Pt2Si (I4/mmm), at 5 GPa | PBEsol | atomic volume 15.0 A^3/atom; vs experiment: Pt2Si (I4/mmm) at ambient pressure: volume 15.49 Å³/atom (diffraction)
Al (Fm-3m), at 12 GPa | PET-OMAD-S (machine-learned potential) | atomic volume 14.4 A^3/atom; vs experiment: Al (Fm-3m) at ambient pressure: volume 16.41 Å³/atom (diffraction)
SiSr (Cmcm) | optB88-vdW | atomic volume 27.4 A^3/atom; vs experiment: volume 27.64 Å³/atom (diffraction)
IrRh (P4/mmm) | SCAN | atomic volume 13.5 A^3/atom
wurtzite AlN (P63mc), +1% biaxial strain in the (0001) plane | MEAM (force field) | atomic volume 10.5 A^3/atom; vs experiment: unstrained AlN (P63mc): volume 10.43 Å³/atom (diffraction)
STeW (F-43m) | PET-OMAD-S (machine-learned potential) | atomic volume 21.8 A^3/atom
rock-salt PbSe | r2SCAN | atomic volume 29.5 A^3/atom; vs experiment: volume 28.71 Å³/atom (diffraction)
cubic CdF2 | optB88-vdW | atomic volume 13.6 A^3/atom; vs experiment: volume 13.03 Å³/atom (diffraction)
1T-PdTe2 | PET-OMAD-S (machine-learned potential) | atomic volume 23.8 A^3/atom; vs experiment: volume 23.90 Å³/atom (113 K, diffraction)
InN2Sc (P3m1) | r2SCAN | atomic volume 14.9 A^3/atom
Al3GaN4 (I-42m) | PBEsol | atomic volume 10.7 A^3/atom
AlAs, at 1 GPa | PET-OMat-S (machine-learned potential) | atomic volume 23.2 A^3/atom; vs experiment: AlAs (F-43m) at ambient pressure: volume 22.67 Å³/atom (diffraction)
delafossite AgInO2 (R-3m), -0.5% biaxial strain in the (0001) plane | PET-MAD-S 1.6+D3(BJ) (machine-learned potential) | atomic volume 14.5 A^3/atom; vs experiment: unstrained AgInO2 (R-3m): volume 14.63 Å³/atom (diffraction)
graphite (C) (P6_3/mmc) | r2SCAN+rVV10 | atomic volume 8.7 A^3/atom; vs experiment: volume 8.82 Å³/atom (diffraction)
Mg3S2Sn2 (R-3m) | PBE | atomic volume 23.3 A^3/atom
bcc Na | PBEsol | atomic volume 36.3 A^3/atom; vs experiment: volume 37.71 Å³/atom (5 K, diffraction)
α-CuGaO2 | PBEsol | atomic volume 10.9 A^3/atom; vs experiment: volume 11.32 Å³/atom (diffraction)
Ge3Si (P-4m2), +1.5% uniaxial strain along [001] | PBE | atomic volume 23.1 A^3/atom
Ruddlesden-Popper Ba2O4Sn | r2SCAN | atomic volume 16.5 A^3/atom; vs experiment: volume 16.17 Å³/atom (diffraction)
Pt | AM05 | atomic volume 14.9 A^3/atom; vs experiment: volume 15.09 Å³/atom (diffraction)
Ti (Fm-3m), at 4 GPa | MEAM (force field) | atomic volume 17.1 A^3/atom; vs experiment: Ti (P63/mmc) at ambient pressure: volume 17.64 Å³/atom (diffraction)
AgBaFS (P4/nmm) | LDA+U | atomic volume 19.6 A^3/atom
AgBr2Rb (P4/mmm) | PET-OMAD-S (machine-learned potential) | atomic volume 30.8 A^3/atom
AlMoC2 (P-6m2) | PET-OMat-S (machine-learned potential) | atomic volume 11.6 A^3/atom
rock-salt CTi (Fm-3m) | r2SCAN | atomic volume 10.1 A^3/atom; vs experiment: volume 10.13 Å³/atom (diffraction)
rock-salt SbSc, +1% biaxial strain in the (110) plane | r2SCAN | atomic volume 25.8 A^3/atom; vs experiment: unstrained SbSc (Fm-3m): volume 24.87 Å³/atom (diffraction)
Mg2Si (Fm-3m), +1.6% uniaxial strain along [111] | PBEsol | atomic volume 21.3 A^3/atom; vs experiment: unstrained Mg2Si (Fm-3m): volume 21.22 Å³/atom (diffraction)
wurtzite BeTe | PBE+D3(BJ) | atomic volume 21.8 A^3/atom
CaGa2 (R-3m) | rev-vdW-DF2 | atomic volume 24.6 A^3/atom
Ga2AlBN4 (P-42m), +2.25% biaxial strain in the (001) plane | PET-OMat-S+D3(BJ) (machine-learned potential) | atomic volume 9.9 A^3/atom
GeSi2Sn (P-4m2), -1% biaxial strain in the (001) plane | GFN1-xTB (tight binding) | atomic volume 24.7 A^3/atom
rock-salt CZr, at 3 GPa | PBEsol | atomic volume 12.6 A^3/atom; vs experiment: CZr (Fm-3m) at ambient pressure: volume 12.98 Å³/atom (298 K, diffraction)